compound  symmetry  functional  remark  result  observed
cubic spinel Zn2GeO4  Fd-3m  r2SCAN  -  highest AO figure of merit for longitudinal acoustic waves 1.75 10⁻¹⁵ s³/kg; maximum Brillouin figure of merit n⁷p²/(ρv) 36.9 10⁻⁹ m² s/kg; pressure dependence of the mean index of refraction d⟨n⟩/dP -2.58 10⁻³ per GPa; max. stress optical coefficient (SOC) 4.13 per TPa  -
NbBr2Cl2  Immm, no. 71  HSE06+D3  -  theoretical VBM–CBM gap 2.0 eV  -
Ta4C3  C2/m  Eliashberg theory (on r²SCAN's linear response, with PBEsol's spin-orbit correction)  -  λ⟨ω²⟩ (r2SCAN, with any SOC correction) 791 meV²; logarithmic moment ω_log of the Eliashberg spectral function at the r2SCAN level, after any spin-orbit correction 23.2 meV  -
NiSO4  Cmcm, no. 63  Boltzmann equation in r²SCAN+U  without scattering by spins  r2SCAN+U Boltzmann-transport phonon thermal conductivity anisotropy factor (highest/lowest direction) at T = 300 K 1.40; lowest directional κL at 300 K (r2SCAN+U, phonon BTE) 9.43 W m-1 K-1; average lattice thermal conductivity at 300 K (r2SCAN+U) 10.7 W m-1 K-1  -
SbTeI  C2/m, no. 12  r²SCAN+rVV10  -  volume per atom 36 A^3/atom  volume = 34.63 Å³/atom (diffraction)
Mn3Mg8O11  R-3m, no. 166  r²SCAN+U  -  formation enthalpy -2.7 eV per atom  -
Au2La5  C2/c, no. 15  r2SCAN  -  K0 37 GPa  -
PdSO4  C2/c, no. 15  HSE06  -  HSE06 BTE lattice thermal conductivity κL in the best-conducting direction at 300 K 10.13 W m-1 K-1  -